Computed values

Calculations on Al6N5P [No. 156] with PET-OMAD-S (machine-learned potential) (remark: without LO-TO splitting) yield a highest optical phonon frequency at Γ of 814 cm-1. Calculations on Na2K2OI2 [No. 139] with r²SCAN (remark: doubtful) yield an orientationally averaged effective hole mass (harmonic average) of 1.610 m_e. With LDA+U, we obtain for titanium orthosilicate (TiSiO4) [No. 216] (ε_biax = +0.75% in the (001) plane) a strain energy per atom of 0.570 meV per atom and a mean in-plane stress (negative in compression) of 0.584 GPa. Calculations on ordered Cs0.5Li0.5TaO3 [No. 160] with HSE06@PBE yield a theoretical smallest direct gap of 4.484 eV. Calculations on YBa2Cu3O7 [Pmmm] with r²SCAN yield a cell parameter a of 3.811 Å, a cell parameter along the b axis of 3.873 Å, a lattice constant c of 11.64 Å, a density ρ of 6.441 g/cc, an average nearest-neighbor distance ⟨dNN⟩ of 2.073 Å and a shortest O–neighbor distance in the first coordination shell of 1.851 Å. When it is measured, a = 3.813, b = 3.88, c = 11.633 Å (diffraction, on the paper's own axes) and the density is 6.37 g/cm³ (theoretical density of ideal crystal). Calculations on Pd2GeSi [P21] with PBEsol yield a DOS near EF (about ±0.2 eV) of 0.294 states/eV per atom. With LDA, we obtain for Si4C [No. 74] a V/N of 16.2 Å³ per atom. With PET-OMAD-S (machine-learned potential), we obtain for TaTiC2 [R-3m] (+1.2% uniaxial strain along [1-100]) a strain energy per atom of 1.674 meV per atom and a σ (uniaxial, tension positive) of 4.295 GPa. With HSE06@PBE, we obtain for a sheet of PtHf2S5Se (uniaxially strained in-plane by +1%, normal to a shortest lattice vector) (remark: doubtful) an E_vac − E_VBM of 6.48 eV. With PBE, we obtain for BaSrTi2O6 [P4mm] (-1.6% biaxial strain in the (001) plane) a cell parameter a of 5.521 Å, a lattice constant c of 4.208 Å, a density ρ of 5.396 g/cc, an average nearest-neighbor distance ⟨dNN⟩ of 2.056 Å, a shortest O–neighbor distance in the first coordination shell of 1.818 Å and a maximum distance from O to its first-shell neighbors of 1.966 Å. Calculations on Ga2Ca [No. 166] with LDA yield a N(EF) of 0.658 states/eV per atom. Calculations on Hf2BiKO6 [No. 121] with HSEsol yield a theoretical E_gap of 3.46 eV. With r²SCAN+D3(BJ), we obtain for InSbSe2Te [No. 160] a B0 of 35 GPa. Calculations on a sheet of tungsten ditelluride (WTe2) (strained -0.5% along both in-plane axes) with optB86b-vdW yield an E_vac − E_VBM of 4.84 eV. With MS2, we obtain for antifluorite potassium telluride (remark: doubtful) an orientationally averaged effective hole mass (harmonic average) of 8.756 m_e. With PBEsol, we obtain for CuMgNCl [No. 119] a theoretical E_gap of 0.00 eV.